Computed values

| Compound | Symmetry | Theory | Result | measured |
|---|---|---|---|---|
| rhombohedral aluminum sulfide Al$_{2}$S$_{3}$ | R$\bar{3}$ | DFT-r2SCAN | cell length a 6.002 Å; c lattice constant 16.99 Å | - |
| monoclinic rubidium silver selenide RbAg$_{3}$Se$_{2}$ | C2/m | DFT-r2SCAN | cell length a 16.64 Å; lattice constant b 4.396 Å; c lattice constant 8.997 Å | a = 16.654, b = 4.407, c = 8.854 Å (diffraction, on the paper's own axes) |